Simulation summary

PBE run on trigonal Ga2O3 (P-3m1, No. 164) (remark: without LO-TO splitting) finished: top zone-centre optical mode = 517 1/cm [lab value: Ga2O3 (C2/m): highest zone-centre phonon 767 cm⁻¹ (at room temperature, by Raman scattering, on a single crystal)]
PBEsol run on ε-TiH2 (I4/mmm), -0.5% biaxial strain in the (110) plane (remark: without LO-TO splitting) finished: top zone-centre optical mode = 1381 1/cm
PET-MAD-S 1.6 (machine-learned potential) run on rhombohedral SiGe (R-3m, No. 166), +1% biaxial strain parallel to (0001) (remark: without LO-TO splitting) finished: top zone-centre optical mode = 465 1/cm [lab value: Si0.5Ge0.5 (diamond-type random alloy, Fd-3m): highest zone-centre phonon 490 cm⁻¹ (film, 300 K, Raman scattering)]
PET-OMat-S (machine-learned potential) run on monoclinic PdRu3Ge4 (Pm, No. 6) (remark: without LO-TO splitting) finished: top zone-centre optical mode = 265 1/cm
PET-OMat-S (machine-learned potential) run on VHf2NbO8 (Cmm2) (remark: without LO-TO splitting) finished: top zone-centre optical mode = 775 1/cm
PBEsol run on hexagonal LaCu2 (P6/mmm, No. 191), under 3 GPa pressure (remark: without LO-TO splitting) finished: top zone-centre optical mode = 220 1/cm
vdW-DF-C09 run on tetragonal Ni2CN (P4/mmm, No. 123) (remark: without LO-TO splitting) finished: top zone-centre optical mode = 266 1/cm
PET-MAD-S 1.6 (machine-learned potential) run on C, nanosheet, uniaxial strain εxx = -3%, x ∥ shortest lattice vector (remark: without LO-TO splitting) finished: top zone-centre optical mode = 1413 1/cm
SevenNet-0 (machine-learned potential) run on trigonal Ba2TiNbO6 (P-3m1, No. 164) (remark: without LO-TO splitting) finished: top zone-centre optical mode = 599 1/cm
SevenNet-l3i5 (machine-learned potential) run on ZnGa2Se2Te2 (C2) (remark: without LO-TO splitting) finished: top zone-centre optical mode = 217 1/cm
MACE-MPA-0 (machine-learned potential) run on orthorhombic ZrTaSi (Ima2, No. 46) (remark: without LO-TO splitting) finished: top zone-centre optical mode = 290 1/cm
PET-OMat-S (machine-learned potential) run on cubic FeSi (P213, No. 198), lattice fixed to that of OsSi (remark: without LO-TO splitting) finished: top zone-centre optical mode = 334 1/cm [lab value: unstrained FeSi (cubic B20, P213): highest zone-centre phonon 454 cm⁻¹ (single crystal, 4 K, far-infrared reflectivity)]
PET-OMat-S (machine-learned potential) run on RuMoN2 (P-6m2) (remark: without LO-TO splitting) finished: top zone-centre optical mode = 629 1/cm
r2SCAN run on hexagonal AgIn (P-6m2, No. 187) (remark: without LO-TO splitting) finished: top zone-centre optical mode = 149 1/cm
PET-OMat-S (machine-learned potential) run on IrNiGeSi (P21/m) (remark: without LO-TO splitting) finished: top zone-centre optical mode = 402 1/cm
RPBE run on orthorhombic Ba2OI2 (Cmmm, No. 65) (remark: without LO-TO splitting) finished: top zone-centre optical mode = 307 1/cm